DFT results

Cu₃In₂AlO₆ (C2/m) (biaxial ε_∥ = +2%, (001) plane) was studied in GGA-PBE (remark: doubtful), where its directionally averaged hole effective mass (harmonic mean) equals 1.615 mₑ.
WMo3S6Se2 (Pm) (+0.5% uniaxial strain along [010]) was studied in GW (G₀W₀@PBE), where its calculated bandgap energy equals 1.25 eV.
Within PBE0@PBE, Na₄RuIrO₆ (C2) (under 4 GPa) is found to have a net magnetic moment μ of 0.25 Bohr magnetons per atom.
Within GGA-PBE, ordered AlAs₀.₆₂₅Sb₀.₃₇₅ (Cm) is found to have a crystallographic density D_x of 3.828 g/cm3, a ⟨d_NN⟩ of 2.522 Å, a length of lattice vector a of 13.88 Å, a b of 4.187 Å, a cell length c of 14.49 Å and a lattice parameter β (conventional cell) of 100.1 degrees.
Within rSCAN, AlB2 (P6/mmm) (+2.25% biaxial strain in the (10-10) plane, other dimensions held) (remark: doubtful) is found to have a mean density of states in a window of roughly ±0.2 eV centred on E_F of 0.122 states/eV per atom.
Within GGA-PBE, ordered In₀.₅Ga₀.₅AlO₃ (R3) (biaxial ε_∥ = +1.2%, (0001) plane) is found to have an ε_⊥ (normal to the (0001) plane) of -0.756 %.
Within GGA-PBEsol, HgCd3S2Se2 (P3m1) (+2% biaxial strain in the (0001) plane) (remark: doubtful: the gap is so narrow that the bands may be inverted) is found to have an average electron effective mass of 0.03 mₑ.
Within RPBE, Pt₃PdGeSi₃ (Pm) (ε_biax = +1.6% in the (001) plane, all other strains zero) is found to have a calculated bandgap energy of 0.00 eV.
Within DFT-LDA, V₃InN₄ (Pm3̄m) (remark: not the ground state) is found to have a calculated bandgap energy of 0.00 eV.
Within GGA-PBE, ordered Sn₀.₂₅Ge₀.₂₅Si₀.₅O₂ (P1) (biaxial ε_∥ = -3%, (001) plane) is found to have a calculated bandgap energy of 3.11 eV.
Cd4S3Se (P3m1) was studied in GGA-PBEsol, where its K_0 equals 59 GPa.
Within HSE06@PBE, SnMgSiGeN₄ (Cm) (biaxial ε_∥ = +2%, (001) plane) is found to have a calculated direct band gap of 2.887 eV.
Within GGA-PBEsol, rock-salt SrO (Fm-3m) is found to have a crystallographic density D_x of 5.089 g/cm3, a ⟨d_NN⟩ of 2.567 Å, a length of lattice vector a of 5.133 Å and a mean bond length between the O site and its 6 nearest neighbours of 2.567 Å. Experimentally, it has a density of 5.1 g/cm³ (cubic, 298 K) and a = 5.16 Å (rocksalt, 298 K).
Within GGA-PBEsol, FeCoNi₂B₂ (Fmm2) (under uniaxial strain of +2.4% in the [010] direction) is found to have a first-shell Co bond distance (max.) of 2.678 Å and a mean transverse strain ε_trans of -0.709 %.
Within GGA-PBE, TiCrO3 (R32) (+3% biaxial strain in the (0001) plane, other dimensions held) is found to have a ⟨d_NN⟩ of 2.040 Å, a shortest Cr–neighbor distance in the first coordination shell of 2.028 Å and a first-shell Cr bond distance (max.) of 2.067 Å.
Within GGA-PBEsol, Sn₄As₃ (R3̄m) (under uniaxial strain of +1.2% in the [11̄00] direction) is found to have a volume of 24.8 Å³/atom. Experiment gives unstrained Sn4As3 (R-3m) a volume of 24.76 Å³/atom (diffraction).